Calculations on Th2Cu [I4/mcm] with PET-OMat-S (machine-learned potential) yield a formation energy per atom of -0.08 eV atom⁻¹.
With PBE, we obtain for bcc niobium an electronic density of states near the Fermi level (within about 0.4 eV) of 1.408 states/eV per atom, an orientationally averaged unscreened plasma frequency of 9.436 eV and an orientation-averaged ρλ product of 3.825 10⁻¹⁶ Ω m². In the lab, it shows a plasma energy of 7.21 eV (from infrared Drude fit, optical) and a product of resistivity and mean free path of 3.7 10⁻¹⁶ Ω m² (the empirical constant of Goodman and Kuhn).
Calculations on α-manganese telluride(10-10) [P63/mmc] (7.3 Å slab) with LDA (remark: not the ground state) yield a magnetic moment per atom of 2.03 Bohr magnetons per atom.
With MS2, we obtain for Sc2AlInSi4O14 [C2] (remark: doubtful: it includes the strain energy of another functional's geometry) a ΔE_mix vs. C2 ScInSi2O7 and C2 ScAlSi2O7 of 12.96 meV/atom.
Calculations on B substituting for C (site 2 of 2) in Pb3C2Ge [P3m1] (12.5% B) with TPSS yield an electronic density of states near the Fermi level (within about 0.4 eV) of 0.197 states/eV per atom.
Calculations on a sheet of YCl3 [C2/m] (2 layers) with LDA yield a theoretical direct band gap of 4.579 eV.
Calculations on Sb substituting for Ge (site 4 of 5) in Ge5Si9 [R3m] (1 in 15) with PET-OMat-S (machine-learned potential) yield a substitutional energy of 0.83 eV.
With PBE+D3(BJ), we obtain for the As_Se defect in HfTiS2Se2 [P2/m] (dopant: As, 12.5%) an electronic density of states near the Fermi level (within about 0.4 eV) of 0.258 states/eV per atom.
With LDA, we obtain for the (11-20) surface of GaAl4As3Sb2 [R3m] (4.2 Å film) (remark: doubtful: it includes the strain energy of another functional's geometry) an E_surf of 0.63 J m⁻².
Calculations on the (11-20) surface of B2AlAsSb2 [P3m1] (5.7 Å film) with r2SCAN (remark: doubtful: it includes the strain energy of another functional's geometry) yield an E_surf of 1.03 J m⁻².
Calculations on AgAuIn2N2I2 [C2] with PET-MAD-S 1.6 (machine-learned potential) yield a ΔE_mix vs. I212121 AgInNI and I212121 AuInNI of -6.958 meV/atom.
Calculations on InAlPAs [Pmm2] with PET-OMAD-S+D3(BJ) (machine-learned potential) yield an atomic volume of 23.4 Å³/atom.
With PBE0@PBE, we obtain for a (10-10) slab of cadmium telluride (thickness ≈ 12 Å) a theoretical direct band gap of 2.510 eV.
Calculations on In2PBr [Pmn21] with PET-OMat-S+D3(BJ) (machine-learned potential) yield a frequency of the lowest Γ-point optical mode (negative values denote imaginary frequencies) of 24.81 1/cm.
With PBE0, we obtain for the N_O defect (next to 2 Ti) in hafnium titanate [Pmc21] (dopant: N, 12.5%) a total magnetization of the cell of 1 μB and a largest local magnetic moment (spin contribution) of 0.611 μB.
Calculations on Co2GeSi(100) [P21] (8.9 Å slab) with PBEsol yield an average nearest-neighbor distance of 2.317 Å, a slab thickness between the outermost nuclei of 7.680 Å and a separation of the closest pair of atoms of 2.266 Å.